Calculated properties

trigonal CaZn2As2 (calcium zinc arsenide) (P-3m1), P = 2 GPa / HSE06@PBE / calculated VBM–CBM gap 1.30 eV
CsCl-type YAu / r2SCAN / calculated VBM–CBM gap 0.00 eV
Zn2SSe (P-4m2), +4.5% biaxial strain in the (001) plane, other dimensions held / GW (G0W0 from PBE) / calculated VBM–CBM gap 2.20 eV
LaOCl (P4/nmm), at 4.5 GPa / HSE06@PBE / calculated VBM–CBM gap 5.87 eV
PbFCl-type LaSF, +3% biaxial strain parallel to (001), zero out-of-plane strain / PBEsol / calculated VBM–CBM gap 1.47 eV [expt.: unstrained LaSF (tetragonal, PbFCl type, P4/nmm): optical gap = 3.0 eV (diffuse reflectance)]
hexagonal La-Ru compound LaRu2 (P6/mmm) / PBE / calculated VBM–CBM gap 0.00 eV [expt.: LaRu2 (Fd-3m): band gap = 0 eV (a metal, no gap)]
γ-CuCl / GLLB-SC / calculated VBM–CBM gap 2.54 eV [expt.: band gap = 3.4 eV (zincblende)]
3C-SiC (F-43m) / GW (G0W0 from PBE) / calculated VBM–CBM gap 2.22 eV [expt.: band gap = 2.2 eV (β (cubic, diamond-type))]
rhombohedral CaCN2 (R-3m), fixed CdCN2 cell / PBE0@PBE / calculated VBM–CBM gap 5.80 eV
cubic Sc3InC (scandium indium carbide) (Pm-3m), fixed Ti3InC cell / WC / calculated VBM–CBM gap 0.00 eV
trigonal Hf2TiCN2 (P3m1) / r2SCAN / calculated VBM–CBM gap 0.00 eV
rock-salt SrS / PBE / calculated VBM–CBM gap 2.52 eV [expt.: band gap = 4.3 eV (face-centred cubic)]
orthorhombic LiC (lithium carbide) (Immm) / PBE0 / calculated VBM–CBM gap 5.31 eV
hexagonal LiI, [11-20]–[0001] shear strain: +3% / SCAN / calculated VBM–CBM gap 5.05 eV [expt.: LiI (P63mc): optical gap = 6.12 eV (film, exciton spectrum)]
trigonal Ti-Cu-Al compound TiCuAl (P3m1) / PBE / calculated VBM–CBM gap 0.00 eV
tetragonal BaO2, [110]–[001] shear strain: +4.5% / GW (G0W0 from PBE) / calculated VBM–CBM gap 3.92 eV
OsAl2 (I4/mmm), -0.5% biaxial strain in the (110) plane / LDA / calculated VBM–CBM gap 0.19 eV
Pt2Si (I4/mmm), +2.25% shear strain between [100] and [001] / PBEsol / calculated VBM–CBM gap 0.00 eV
zinc-blende AlP (F-43m), +2% uniaxial strain along [001], other dimensions held / HSE06@PBE / calculated VBM–CBM gap 2.28 eV [expt.: unstrained AlP (F-43m): band gap = 2.42 eV (298 K)]
B2 PdBe / PBE / calculated VBM–CBM gap 0.00 eV
trigonal AlBNP (P3m1), (0001) biaxial strain, ε = +2.4% / PBEsol / calculated VBM–CBM gap 1.15 eV
ScAlN2 (P4/mmm) / PBE0 / calculated VBM–CBM gap 2.48 eV
LiF (lithium fluoride) / HSE06@PBE / calculated VBM–CBM gap 11.41 eV [expt.: band gap = 13.6 eV (NaCl structure)]
tetragonal GaAlN2 (gallium aluminum nitride) (P4/mmm), [110] axis strained uniaxially by +0.75% / PBE0@PBE / calculated VBM–CBM gap 3.06 eV
GaAs (gallium arsenide), (001) biaxial strain, ε = +4.5% / RPBE / calculated VBM–CBM gap 0.00 eV [expt.: unstrained GaAs (F-43m): band gap = 1.43 eV (bulk)]
TaVN (P3m1), on the lattice of TaVC / r2SCAN / calculated VBM–CBM gap 0.00 eV
hexagonal TiB2 (titanium boride) (P6/mmm), fixed VB2 cell / LDA / calculated VBM–CBM gap 0.00 eV [expt.: unstrained TiB2 (P6/mmm): band gap = 0 eV (a metal, no gap)]
NaInSe2 (R-3m), -3.6% biaxial strain in the (0001) plane / HSE06@PBE / calculated VBM–CBM gap 1.63 eV
orthorhombic CaCl2 (Pnnm) / PBEsol / calculated VBM–CBM gap 5.37 eV [expt.: band gap = 10.5 eV (single crystal, XPS and quantum yield)]
omega-phase Ti, (0001) biaxial strain, ε = -1.5% / optB88-vdW / calculated VBM–CBM gap 0.00 eV [expt.: unstrained Ti (P63/mmc): band gap = 0 eV (a metal, no gap)]
tetragonal Al2AsSb (P-4m2), (001) biaxial strain, ε = -2% / GW (G0W0 from PBE) / calculated VBM–CBM gap 1.35 eV
orthorhombic Si2CSn (Fmm2), [001] axis strained uniaxially by -1% / LAK / calculated VBM–CBM gap 0.32 eV